Calculated properties

BiCo4Ga2Nb4Sb (I-4, No. 82) by HSEsol -> calculated lowest direct band-gap energy E_dir 1.306 eV
ordered Ga0.8Al0.2As0.6Sb0.4 (R3m, No. 160), biaxial ε_∥ = +2.4%, (10-10) plane by GAM -> elastic strain energy 8.784 meV/atom, average in-plane normal stress (+ tensile, − compressive) 2.272 GPa
AgNaNb6O16 (C2, No. 5) by r2SCAN -> theoretical density 5.267 g/cc, average nearest-neighbor distance 1.911 Å, lattice parameter a 9.701 Å, lattice constant b 11.88 Å, unit-cell parameter c 5.166 Å, ∠(a, c) of the conventional cell 91.32 degrees
ordered Mg0.25Cd0.75S (R3m, No. 160), biaxial ε_∥ = -4.5%, (10-10) plane by r2SCAN (remark: without LO-TO splitting) -> top zone-centre optical mode 385 cm-1
ordered Mg0.6Cd0.4Se (I-4m2, No. 119) by PET-MAD-S 1.6 (machine-learned potential) -> ΔE_f -1.19 eV per atom
cadmium germanium phosphide (P-4m2, No. 115) by PBEsol -> mean atomic volume 22.2 Å^3/atom [expt.: CdGeP2 (I-42d): volume = 22.15 Å³/atom (diffraction)]
As4Mg2PbSi (I-4, No. 82) by PBEsol -> lowest zone-center optical phonon frequency (negative if imaginary) 53.22 cm-1
PPt5Zn (P4/mmm, No. 123) by r2SCAN -> mean atomic volume 15.0 Å^3/atom
Ag2Se3Si (Imm2, No. 44) by PBEsol -> lowest zone-center optical phonon frequency (negative if imaginary) 20.07 cm-1
3R-silver indium oxide, -1.2% strain applied along the [1-100] axis by optB86b-vdW -> mean atomic volume 14.9 Å^3/atom [expt.: unstrained AgInO2 (R-3m): volume = 14.63 Å³/atom (diffraction)]
Cu3Ga (Pm-3m, No. 221) by LAK -> mean density of states in a window of roughly ±0.2 eV centred on E_F 0.285 states/eV per atom, mean magnitude of the group velocity on the Fermi surface 11.28 10⁵ m/s
AuNbTi (P4/nmm, No. 129) by SevenNet-0 (machine-learned potential) -> ΔE_f -0.31 eV per atom
ordered Al0.5Ga1.5NAs (P3m1, No. 156) by r2SCAN (remark: without LO-TO splitting) -> top zone-centre optical mode 637 cm-1
CoInIrSc (I-4m2, No. 119) by PET-OMat-S (machine-learned potential) -> highest phonon frequency at q = 0 for the cell used in the calculation 251.5 cm-1
Al3CCr8 (P422, No. 89) by PET-OMat-S (machine-learned potential) -> ΔE_f 0.27 eV per atom
CoPt2NiSi2 (R3m), +1.5% biaxial strain in the (0001) plane by PBEsol (remark: without LO-TO splitting) -> top zone-centre optical mode 375 cm-1